- mitrofanovite Pt3Te4 [R-3m]: DFT-PBE a-axis lattice constant 4.045 angstrom, unit cell dimension c 36.62 angstrom, mass per unit volume 10.52 g/cm^3, mean nearest-neighbor separation 2.668 angstrom, minimum interatomic distance 2.635 angstrom; vs experiment: a = 3.99, c = 35.4 Å (trigonal layered mitrofanovite, single crystal, hexagonal setting, synchrotron X-ray diffraction)
- fluorite-type Al₂Cu: DFT-PBEsol a-axis lattice constant 5.730 angstrom
- Sc2GaN3 [P-3m1]: DFT-PBEsol a-axis lattice constant 3.124 angstrom, unit cell dimension c 7.491 angstrom, mass per unit volume 5.289 g/cm^3, mean nearest-neighbor separation 2.183 angstrom, minimum interatomic distance 2.156 angstrom
- orthorhombic ordered Sc₀.₅In₀.₅N [Pmm2, orthorhombic]: DFT-PBEsol a-axis lattice constant 3.238 angstrom, unit-cell parameter b 4.586 angstrom, unit cell dimension c 9.624 angstrom
- trigonal InGaPAs [P3m1, trigonal], Si dopant on a P site (SiP) (next to 3 Ga and 1 In), 12.5% Si doping: DFT-PBE a-axis lattice constant 4.104 angstrom, unit cell dimension c 13.76 angstrom, mean dopant-site bond length (CN = 4) 2.473 angstrom, volumetric strain based on volume per atom -0.150 %
- orthorhombic ordered Hf₀.₂₅Zr₀.₇₅O₂ [Amm2, orthorhombic], Lu dopant on a Zr site (LuZr) (site 2 of 2), 1 in every 6 substituted: DFT-PBE a-axis lattice constant 3.657 angstrom, unit-cell parameter b 7.274 angstrom, unit cell dimension c 10.48 angstrom, mean dopant-site bond length (CN = 4) 2.255 angstrom, volumetric strain based on volume per atom 1.334 %
- trigonal Ti₃CN₂ [P3̄m1, trigonal]: DFT-PBEsol a-axis lattice constant 2.993 angstrom, unit cell dimension c 14.68 angstrom
- W2S3Se [P-6m2], As substituting for S (site 3 of 3), 1 in 18: PBE+D3(BJ) a-axis lattice constant 3.192 angstrom, unit cell dimension c 24.47 angstrom, mean dopant-site bond length (CN = 3) 2.543 angstrom, volumetric strain based on volume per atom 0.024 %
- delafossite PdCoO₂ [R3̄m, rhombohedral], Fe dopant on a Co site (FeCo), 25% Fe doping: DFT (LDA) a-axis lattice constant 2.790 angstrom, unit cell dimension c 17.53 angstrom, mean dopant-site bond length (CN = 6) 1.875 angstrom, volumetric strain based on volume per atom 0.421 %
- monoclinic GaAl₃B₂N₆ [Cm, monoclinic]: DFT-PBEsol a-axis lattice constant 10.88 angstrom, unit-cell parameter b 2.929 angstrom, unit cell dimension c 6.978 angstrom
- trigonal NbSi₃C₄ [P3m1, trigonal], Ga dopant on a Nb site (GaNb), 1 in every 4 substituted: DFT (r2SCAN) a-axis lattice constant 3.126 angstrom, unit cell dimension c 10.57 angstrom, mean dopant-site bond length (CN = 4) 2.040 angstrom, volumetric strain based on volume per atom -0.964 %
- hexagonal ordered Ta₀.₅Nb₀.₅C [P6̄m2, hexagonal]: DFT-PBE a-axis lattice constant 3.712 angstrom, unit cell dimension c 4.426 angstrom
- orthorhombic Ta₂F [Fmmm, orthorhombic], Se dopant on a F site (SeF), 1 in every 12 substituted: DFT (r2SCAN) a-axis lattice constant 3.377 angstrom, unit-cell parameter b 4.365 angstrom, unit cell dimension c 13.22 angstrom, mean dopant-site bond length (CN = 2) 2.393 angstrom, volumetric strain based on volume per atom 1.819 %
- hexagonal Ga₂AlN₃ [P6₃mc, hexagonal]: DFT-PBE a-axis lattice constant 3.188 angstrom, unit cell dimension c 15.53 angstrom
- rhombohedral Ti₇CN₆ [R3̄m, rhombohedral], O dopant on a N site (ON) (site 2 of 3), 16.7% O doping: DFT-PBEsol a-axis lattice constant 2.985 angstrom, unit cell dimension c 51.35 angstrom, mean dopant-site bond length (CN = 6) 2.187 angstrom, volumetric strain based on volume per atom 0.599 %
- cubic ordered Ba₀.₇₅Sr₀.₂₅S [Pm3̄m, cubic]: DFT-PBE a-axis lattice constant 6.365 angstrom